stishovite (SiO2), (100)-oriented surface, 6.3 Å film / DFT-LDA / electron affinity χ: 4.34 eV [experimental value: SiO2 (phase not stated): electron affinity 0.9 eV]
Sr2Zn6Ga3, (10-10) slab, about 13 Å thick (on the ordered crystal's own axes), with Al for the outermost Ga / SOGGA / mean density of states in a window of roughly ±0.2 eV centred on E_F: 0.430 states/eV per atom
Cd2SeTe(100) slab (space group P4/nmm), 4.2 Å film / DFT-LDA / electron affinity χ: 4.33 eV
NbW2Mo8(001) slab (space group C2/m), 11.9 Å film / r2SCAN+SOC / mean density of states in a window of roughly ±0.2 eV centred on E_F: 0.636 states/eV per atom
YPt2Cu2 (space group I4/mmm), (100) surface, 3.7 Å film / r2SCAN+SOC (remark: doubtful: it includes the strain energy of another functional's geometry) / surface energy σ: 1.54 J m-2
phenacite-type Ge3N4, rhenium incorporated on the germanium sublattice, 1 in 18 / MS0 / net spin magnetic moment per cell: 1 μB / maximum local spin moment: 0.699 μB
AgInTe2 (space group I-42d), phosphorus incorporated on the indium sublattice, 1 in 8 / r2SCAN meta-GGA / substitutional energy: 2.68 eV
BeZnTe2(010) slab (space group Pmc21), 21.4 Å film / mTASK / computed band gap E_g: 2.91 eV
ZrTiNb2Mn8 (space group P3m1) / GGA-PBEsol / longitudinal sound velocity v_l (polycrystalline): 6.303 km/s / polycrystalline transverse sound velocity: 2.736 km/s / Debye temperature derived from elastic moduli: 393.0 K
Al2NAs (space group P3m1), Si substituting for N, 1 in 9 / SCAN / mean density of states in a window of roughly ±0.4 eV centred on E_F: 0.111 states/eV per atom
Cs2VF4 (space group I4/mmm), (100) surface, 4.2 Å film / HSE06 hybrid DFT (remark: not the ground state) / IP: 2.65 eV
V3Mo3Si2 (space group R32), (10-10) surface, 5.8 Å film / PET-MAD-S 1.6 (machine-learned potential) / surface energy σ: 2.90 J m-2
Si6Ge5Sn (space group Pm), neutral missing silicon atom (site 1 of 6), 24-atom cell / GFN1-xTB (tight binding) / computed energy gap between occupied and unoccupied states: 0.000 eV
NbRu5Al4 (space group P4/mmm) / HSEsol+SOC / mean density of states in a window of roughly ±0.2 eV centred on E_F: 0.434 states/eV per atom
ScTiSi (space group P4/nmm) / PET-OMat-S (machine-learned potential) / formation enthalpy: -0.69 eV/atom
NiAgAl3(11-20) slab (space group R3m), 4.2 Å film / BEEF-vdW / work function φ: 4.56 eV
MgZrTa2O8 (space group P2) / HSE06 hybrid DFT / computed largest energy gap near the Fermi level: 5.519 eV / computed energy gap between occupied and unoccupied states: 5.519 eV
CoI3 (space group R-3), freestanding sheet, 3 layers / GGA-PBEsol / harmonic mean of the directional hole effective masses: 4.241 mₑ
KBaSb(11-20) slab (space group P63/mmc), 6.0 Å film / HSE06 hybrid DFT / computed lowest direct bandgap: 0.520 eV
Ca5Al4 (space group C2/m), Sn substituting for Al (next to 1 Al), 1 in 16 / r2SCAN meta-GGA / mean density of states in a window of roughly ±0.4 eV centred on E_F: 0.642 states/eV per atom
Co2NiAgAl4(100) slab (space group Cmmm), 12.1 Å film / HSE06 hybrid DFT / computed band gap E_g: 0.00 eV
Nb2Tl5S4Br9 (space group Immm) / HSE06 hybrid DFT / a-axis lattice constant: 7.384 Å / unit-cell parameter b: 10.33 Å / length of lattice vector c: 16.21 Å
Cu3GaAl2Se6 (space group C2), tin incorporated on the aluminum sublattice (site 1 of 3), 1 in 8 / GAM (remark: doubtful: it includes the strain energy of another functional's geometry) / substitutional energy: 0.75 eV
Nb3VGa2C2 (space group P3m1), aluminum incorporated on the gallium sublattice (next to 6 Ga, 3 Nb and 3 V), 1 in 8 / MACE-MPA-0 (machine-learned potential) / substitutional energy: 0.00 eV
Ba2WO5 (space group Pnma) / MN12-SX / computed largest energy gap near the Fermi level: 4.503 eV / computed energy gap between occupied and unoccupied states: 4.503 eV [experimental value: band gap 3.9 eV (powder, UV-vis diffuse reflectance)]
CaPtF6 (space group R-3), Cd substituting for Ca, 1 in 4 / GGA-PBEsol / substitutional energy: 5.50 eV
TiNiP (space group Pnma), (001) surface, 13.7 Å film / r2SCAN meta-GGA / nearest-neighbor distance averaged over all atoms: 2.345 Å / slab thickness d between the centres of the outermost atoms: 12.59 Å / minimum interatomic distance: 2.227 Å
rock-salt InSe, ruthenium incorporated on the indium sublattice, 1 in 16 / optB86b-vdW / mean density of states in a window of roughly ±0.4 eV centred on E_F: 0.397 states/eV per atom
SrMg2O3(100) slab (space group Immm), 6.7 Å film / GGA-PBEsol / electron affinity χ: 2.17 eV
Ba2AuSb (space group P4/mmm) / HSE12s / mean density of states in a window of roughly ±0.4 eV centred on E_F: 0.275 states/eV per atom
Y2RhGa3, (10-10) slab, about 14 Å thick (on the ordered crystal's own axes), with In for the outermost Ga / GGA-PBEsol / mean density of states in a window of roughly ±0.2 eV centred on E_F: 0.478 states/eV per atom
Rb2Li4SbBi (space group Pmm2), neutral lithium antisite on the antimony site, 32-atom cell, from the pure elements / r2SCAN meta-GGA (remark: doubtful) / E_f: 4.22 eV